Calculated properties

ZrNb2CN2 [Immm, No. 71] was studied in GGA-PBE, where its density equals 7.705 g/cm³, its mean distance to the nearest neighbour equals 2.218 Å, its lattice constant a equals 3.188 Å, its lattice constant b equals 4.514 Å, its lattice constant c equals 9.497 Å and its mean distance from the Zr site to its 6 nearest neighbours equals 2.268 Å.

Within GGA-PBE, In3Ga2AlN6 [P3m1, No. 156] (remark: doubtful: the gap is so narrow that the bands may be inverted) is found to have a mean electron effective mass of 0.08 electron masses.

W3MoS8 [P-6m2] (-4.5% biaxial strain in the (0001) plane, other dimensions held) was studied in PBE+D3(BJ), where its calculated band gap equals 0.85 eV. In experiments on Mo0.25W0.75S2 (alloy, P63/mmc), the optical gap is 1.9 eV (1 layer, reflectance contrast at room temperature).

MnCoAlSi [F-43m] was studied in optB88-vdW (remark: doubtful), where its density of states within about 0.2 eV of the Fermi level equals 0.683 states/eV per atom.

Within EAM (force field), B2 NiAl (+2% uniaxial strain along [111], other dimensions held) is found to have an energy relative to the unstrained cell of 2.846 meV/atom and a uniaxial stress, positive in tension of 3.131 GPa.

Cu2GaAlSe4 [I-4, No. 82] (-1.5% uniaxial strain along [100]) was studied in GGA-PBEsol, where its hole mass (harmonic mean over directions) equals 0.201 m_e, its energy relative to the unstrained cell equals 0.793 meV/atom and its uniaxial stress, positive in tension equals -0.761 GPa.

Within GGA-PBE, Ti3ZrO8 [Pmm2, No. 25] is found to have a hole mass (harmonic mean over directions) of 1.439 m_e.

Within GGA-PBE, tetragonal BaTiO3 [P4mm, No. 99] (-3% uniaxial strain along [001]) is found to have a lattice constant a of 4.023 Å, a lattice constant c of 4.101 Å, a density of 5.835 g/cm³, a mean distance to the nearest neighbour of 2.103 Å, a shortest distance from O to its first shell of neighbours of 1.834 Å and a longest distance from O to its first shell of neighbours of 2.017 Å. In experiments on unstrained BaTiO3 (tetragonal perovskite, P4mm), a = 3.98, c = 4.01 Å (298 K). In experiments on unstrained BaTiO3 (tetragonal, P4mm), the density is 5.9988 g/cm³ (single crystal, 298 K).

high quartz (SiO2) (-0.75% uniaxial strain along [1-100]) was studied in PET-OMat-S (machine-learned potential), where its energy relative to the unstrained cell equals 0.297 meV/atom and its uniaxial stress, positive in tension equals -0.916 GPa.

Within GGA-PBEsol, wurtzite ZnS [P63mc, No. 186] (-1.6% biaxial strain in the (0001) plane) (remark: without LO-TO splitting) is found to have a highest zone-center phonon frequency of 343 cm⁻¹. When unstrained ZnS (F-43m) is measured, the highest zone-centre phonon is 277.5 cm⁻¹ (16 K, Raman scattering).

Within GGA-PBE, Tl6VNbO8 [Amm2, No. 38] (+1.6% biaxial strain in the (001) plane, other dimensions held) is found to have an energy relative to the unstrained cell of 0.705 meV/atom and a mean in-plane stress, positive in tension of 0.645 GPa.

Within HSE06 hybrid DFT, Cd8SSe4Te3 [P3m1, No. 156] (+1% biaxial strain in the (0001) plane) is found to have a calculated band gap of 0.88 eV.

Hg2Zn2Se2TeS [P3m1, No. 156] was studied in r2SCAN meta-GGA (remark: without LO-TO splitting), where its highest zone-center phonon frequency equals 300 cm⁻¹.

GeSi2O6 [C222, No. 21] (+0.8% biaxial strain in the (001) plane) was studied in GGA-PBEsol, where its energy relative to the unstrained cell equals 0.611 meV/atom and its mean in-plane stress, positive in tension equals 0.928 GPa.

YSc2N3 [Immm, No. 71] (+1% uniaxial strain along [100], other dimensions held) was studied in GGA-PBEsol, where its energy relative to the unstrained cell equals 1.321 meV/atom and its uniaxial stress, positive in tension equals 3.794 GPa.

WFeCu2Sb2 [P4mm, No. 99] (+3% uniaxial strain along [110]) was studied in GGA-PBE, where its largest spin moment on one atom equals 2.064 μB.

Within GGA-PBEsol, InGaAl4Sb6 [P3m1, No. 156] (+1.6% biaxial strain in the (0001) plane) (remark: doubtful: the gap is so narrow that the bands may be crossed or inverted) is found to have a calculated smallest direct gap of 0.036 eV.

Within GGA-PBE, Ga3Al3N5As [Cm, No. 8] (+2% biaxial strain in the (001) plane, other dimensions held) is found to have a density of states within about 0.4 eV of the Fermi level of 0.046 states/eV per atom, an energy relative to the unstrained cell of 10.54 meV/atom and a mean in-plane stress, positive in tension of 6.398 GPa.

Ge2SiN4 [I-42d, No. 122] was studied in GGA-PBEsol, where its mean electron effective mass equals 0.31 electron masses.

Sn4S3Se5 [Cm, No. 8] was studied in GW (G0W0@PBE), where its calculated band gap equals 1.15 eV.

A 2D sheet of WS2 was studied in DFT-LDA, where its electron affinity equals 3.80 eV.

C11b NbSi2 was studied in MACE-MPA-0 (machine-learned potential), where its elastic constant C44 equals 119.5 GPa, its Poisson's ratio (Hill average) equals 0.248, its longitudinal speed of sound in a polycrystal equals 7.331 km/s, its transverse speed of sound in a polycrystal equals 4.246 km/s and its elastic Debye temperature equals 572.5 K. Experiment gives NbSi2 (P6222) a Poisson's ratio of 0.183 (single crystal, resonant ultrasound spectroscopy). Experiment gives NbSi2 (P6422) a Debye temperature of 688 K (single crystal, from elastic constants by resonant ultrasound spectroscopy).

PbHfO2S [P4/mmm] was studied in AM05, where its hole mass (harmonic mean over directions) equals 0.276 m_e.

Within optB88-vdW, Ti3AlN [Pm-3m] (remark: doubtful: it includes the strain energy of another functional's geometry) is found to have a formation energy of -1.02 eV per atom.

TiVMnRu [P4mm, No. 99] was studied in r2SCAN meta-GGA, where its calculated band gap equals 0.00 eV.

moissanite-6H (SiC) (+5.4% shear strain between [11-20] and [0001]) was studied in GGA-PBE, where its hole mass (harmonic mean over directions) equals 0.584 m_e, its energy relative to the unstrained cell equals 15.28 meV/atom and its shear stress equals 8.602 GPa. As measured, SiC (6H, P63mc) has a hole mass of 1 m_e (p-type, Hall measurements).

Within PET-OMat-S+D3(BJ) (machine-learned potential), ZrSiC2 [P63mc, No. 186] is found to have a volume of 13.2 Å³ per atom.

Fe [Fm-3m, No. 225] was studied in r2SCAN meta-GGA (remark: doubtful), where its volume equals 9.9 Å³ per atom. Experimentally, it has a volume of 11.58 Å³/atom (diffraction).

Within GGA-PBE, Mn6ZnSnC2 [P4/mmm] (remark: doubtful: it includes the strain energy of another functional's geometry) is found to have a formation energy of -0.01 eV per atom.

In4Ga3As7 [R3m] (-2% biaxial strain in the (0001) plane) was studied in vdW-DF-C09, where its calculated band gap equals 0.00 eV.

Within SevenNet-0 (machine-learned potential), InGa2AlSb4 [R3m] (+3% uniaxial strain along [0001], other dimensions held) is found to have an energy relative to the unstrained cell of 5.447 meV/atom and a uniaxial stress, positive in tension of 1.777 GPa.

Within revTPSS, ZnSiN2 [R3m, No. 160] (on the lattice of ZnGeN2) is found to have a calculated band gap of 0.40 eV.